DFT results

Formula; Space group; Case; Functional; Remark; top zone-centre optical mode [1/cm]; experiment
monoclinic Bi6Se4S2Te3; C2/m; -; PET-MAD-S 1.6+D3(BJ) (machine-learned potential); without LO-TO splitting; 223; -
In3LaAs2; P-3m1; -; PET-MAD-S 1.6 (machine-learned potential); without LO-TO splitting; 135; -
monoclinic MgHgZn2S3Se; Cm; -; PBEsol; without LO-TO splitting; 344; -
hexagonal Sc3CoAl3Ge2; P-62m; -; PET-OMat-S (machine-learned potential); without LO-TO splitting; 373; -
orthorhombic GdCoAl2; Cmmm; -; MACE-MPA-0 (machine-learned potential); without LO-TO splitting; 412; -
trigonal AcFeO6Cl; P312; -; SevenNet-0 (machine-learned potential); without LO-TO splitting; 613; -
orthorhombic Sn3Si2C3; Fmm2; -; MACE-MPA-0 (machine-learned potential); without LO-TO splitting; 717; -
tetragonal CO2; P4_2/mnm; at 2 GPa; HSE06+D3; without LO-TO splitting; 2436; CO2 (alpha-CO2 (cubic), Pa-3): highest zone-centre phonon 2344 cm⁻¹ (film, 65 K, infrared transmission spectroscopy)
trigonal Zn5HgS4Se2; P3m1; -; SevenNet-0 (machine-learned potential); without LO-TO splitting; 289; -
In3Ga2N3Sb2; Imm2; -; SevenNet-0 (machine-learned potential); without LO-TO splitting; 512; -
gamma-ZrH; -; +1.6% biaxial strain in the (001) plane, other dimensions held; PET-MAD-S 1.6 (machine-learned potential); without LO-TO splitting; 1388; -
tetragonal Pb3V2O7; I4/mmm; -; PET-OMat-S (machine-learned potential); without LO-TO splitting; 619; -